Cu2InAlS4 in I-4, -2% biaxial strain in the (001) plane
functional: GGA-PBE
lattice constant a: 5.345 Å
lattice constant c: 11.17 Å
density: 4.135 g/cm³
mean distance to the nearest neighbour: 2.317 Å
shortest distance from Cu to its first shell of neighbours: 2.313 Å
longest distance from Cu to its first shell of neighbours: 2.322 Å

orthorhombic Cu₃Ba₂YO₇
functional: MACE-MPA-0 (machine-learned potential)
volume: 14 Å³ per atom
experiment: volume = 13.30 Å³/atom (diffraction)

AlGe₂TaO₆ in Fm3̄m
functional: SevenNet-l3i5 (machine-learned potential)
formation energy: -1.9 eV per atom

Ga₃P₂As in Imm2
functional: PBE+D3(BJ)
calculated band gap: 1.4 eV

Ge₅Si₉ in C2, (001) biaxial strain, ε = -0.8%
functional: GGA-PBE
volume: 21 Å³ per atom

Sn2Si3Ge5 in Imm2, -2% biaxial strain in the (001) plane
functional: GGA-PBE
energy relative to the unstrained cell: 7.405 meV/atom
mean in-plane stress, positive in tension: -2.377 GPa

Pb2SbBr in P3m1, +1.5% biaxial strain in the (0001) plane, other dimensions held
functional: GGA-PBE
calculated band gap: 0.4 eV

Ga₂InSb₃ in P3m1
functional: PET-OMAD-S (machine-learned potential)
remark: without LO-TO splitting
highest zone-center phonon: 207 cm⁻¹

NiCoTi₂Si₂ in Amm2
functional: GGA-PBEsol
lattice constant a: 7.319 Å
lattice constant b: 10.40 Å
lattice constant c: 5.995 Å
density: 5.887 g/cm³
mean distance to the nearest neighbour: 2.389 Å
shortest distance from Co to its first shell of neighbours: 2.304 Å

AlIn₃N₄ in Pm, (001) biaxial strain, ε = +3%
functional: r²SCAN
hole mass (harmonic mean over directions): 0.252 m_e
energy relative to the unstrained cell: 20.09 meV/atom
mean in-plane stress, positive in tension: 7.603 GPa

Cu3Au3Sn2 in P-6m2
functional: GGA-PBEsol
remark: doubtful
mean distance to the nearest neighbour: 2.730 Å

ZrSSe, sheet, +0.8% biaxial strain in its plane
functional: GLLB-SC
hole mass (harmonic mean over directions): 0.260 m_e

GaAs, under uniaxial strain of +4.5% in the [110] direction, other dimensions fixed
functional: bond-order (force field)
lowest optical phonon at the zone centre (negative if imaginary): 288.2 cm⁻¹

cubic perovskite NbLiO₃
functional: HSE06@PBE
calculated band gap: 3.6 eV
experiment: NbLiO3 (R3c): band gap = 4.0 eV (approximate)

MnLiPO₄ in R3̄
functional: SCAN
remark: not the ground state
magnetic moment: 0.7 μB per atom

Ta₂O₅ in Pmmn, (100) biaxial strain, ε = +1%
functional: PBEsol0
calculated smallest direct gap: 5.067 eV
experiment: unstrained Ta2O5 (Amm2): band gap = 4.0 eV (powder, diffuse reflectance)